Simulation summary

LaBiFe2O6 (lanthanum bismuth iron oxide) [P4/mmm] by r²SCAN => net moment 0.75 μB per atom
intermetallic Cd2Al [I4/mmm] by PET-OMat-S (machine-learned potential) => volume 21.2 Å³ per atom
Al8AsP3Sb4 [R3m], [11-20] axis strained by +3%, remaining dimensions unchanged by PBEsol => energy relative to the unstrained cell 7.583 meV/atom, uniaxial stress, positive in tension 3.209 GPa
BiSbSe3 [R3m] by LDA => lowest optical phonon at the zone centre (negative if imaginary) 51.61 cm⁻¹
rock-salt ScS [Fm-3m] by PET-OMAD-S (machine-learned potential) => volume 17.0 Å³ per atom [measured: volume = 17.23 Å³/atom (diffraction)]
Sr2CaWO6 [Fm-3m] by PBEsol => calculated smallest direct gap 2.845 eV [measured: Sr2CaWO6 (P21/c): band gap = 3.6 eV (powder, diffuse reflectance)]
GaAl3S6 (gallium aluminum sulfide) [R3], +1.6% biaxial strain in (0001), no Poisson relaxation by PET-OMat-S (machine-learned potential) => energy relative to the unstrained cell 6.217 meV/atom, mean in-plane stress, positive in tension 3.374 GPa
Ga5P4Sb [I-4] by RPBE (remark: doubtful) => mean electron mass 0.30 electron masses
purple gold (AuAl2) by LDA (VWN) => density of states within about 0.2 eV of the Fermi level 0.305 states/eV per atom, mean Fermi velocity 10.90 10⁵ m/s
24R-SiC, at a pressure of 4 GPa by r²SCAN => mean electron mass 0.46 electron masses [measured: SiC (phase not stated) at ambient pressure: electron mass = 0.6 m_e]
cubic SrSnO3 [Pm-3m] by GW (G₀W₀@LDA) => calculated band gap 3.18 eV [measured: SrSnO3 (perovskite, Pnma): optical gap = 4.06 eV]
Hf2Cd [I4/mmm] by PBE (remark: without LO-TO splitting) => top optical phonon 142 cm⁻¹
SnGe3Se2Te2 [Pm], (001) biaxial strain, ε = -3% by rev-vdW-DF2 => lattice constant a 4.156 Å, lattice constant b 4.025 Å, lattice constant c 12.23 Å, density 6.136 g/cm³, mean distance to the nearest neighbour 2.693 Å, shortest distance from Se to its first shell of neighbours 2.565 Å
KLaTi2O6 (potassium lanthanum titanium oxide) [Pmm2] by PBE => volume 12.3 Å³ per atom
AlAs (aluminum arsenide), -3% uniaxial deformation along [111] by HSE06@PBE => calculated smallest direct gap 2.440 eV [measured: unstrained AlAs (F-43m): smallest direct gap = 3.13 eV]
cinnabar-type HgSe by r²SCAN+D4 => volume 26.8 Å³ per atom [measured: HgSe (F-43m): volume = 28.07 Å³/atom (diffraction)]
α-Cs3Sb2Cl9 [P-3m1] by PBE+D4 => volume 33.9 Å³ per atom [measured: Cs3Sb2Cl9 (P321): volume = 33.68 Å³/atom (diffraction)]
Mo4Se3S5 [Cm], (100) biaxial strain, ε = -2.4% by PBE+D3(BJ) => volume 17.5 Å³ per atom
InGaN2 [Pmc21], +1.5% uniaxial strain along [010] by PBE => calculated band gap 0.51 eV [measured: In0.5Ga0.5N (alloy, wurtzite, P63mc): band gap = 1.75 eV (film, 295 K, optical absorption)]
nitratine (NaNO3) [R-3c], +2.4% biaxial strain in the (0001) plane by PBE+D3 => volume 12.9 Å³ per atom [measured: unstrained NaNO3 (R-3c): volume = 12.48 Å³/atom (293 K, diffraction)]
FeCoB2 (iron cobalt boride) [P21/m] by r²SCAN+rVV10 => volume 7.8 Å³ per atom
4H-Ge [P63/mmc] by PET-OMAD-S (machine-learned potential) => elastic constant C44 36.48 GPa
W3MoS2Se6 [P3m1], +1.6% biaxial strain in the (0001) plane by PBE+D3(BJ) => volume 19.7 Å³ per atom
ScMnO3 [R-3c] by MACE-MPA-0 (machine-learned potential) (remark: without LO-TO splitting) => top optical phonon 556 cm⁻¹
GeGaSbSe4, two-dimensional crystal by HSE06@PBE => electron affinity 4.68 eV
KNb2VO8 [Pmmn] by r²SCAN => largest spin moment on one atom 0.000 μB
Ga2Se2Te [R-3m] by HSE03 => calculated band gap 0.00 eV
I2O5 [P21/c], (010) biaxial strain, ε = +1.5% by r²SCAN (remark: doubtful) => hole mass (harmonic mean over directions) 2.702 m_e
t-Se, +1.6% biaxial strain in (0001), no Poisson relaxation by PBE+D3(BJ) => energy relative to the unstrained cell 1.447 meV/atom, mean in-plane stress, positive in tension 0.654 GPa
CsH2PO4 [P21/m], -0.75% biaxial strain in the (001) plane by PET-MAD-S 1.6 (machine-learned potential) => volume 14.4 Å³ per atom [measured: unstrained CsH2PO4 (P21/m): volume = 14.67 Å³/atom (diffraction)]
GaAlN2 [R-3m] by PBEsol => density 5.852 g/cm³, mean distance to the nearest neighbour 2.058 Å, lattice constant a 2.924 Å, lattice constant c 28.68 Å, mean distance from the Ga site to its 6 nearest neighbours 2.093 Å
intermetallic Li2CdPb [Fm-3m] by r²SCAN => volume 19.7 Å³ per atom [measured: volume = 18.71 Å³/atom (diffraction)]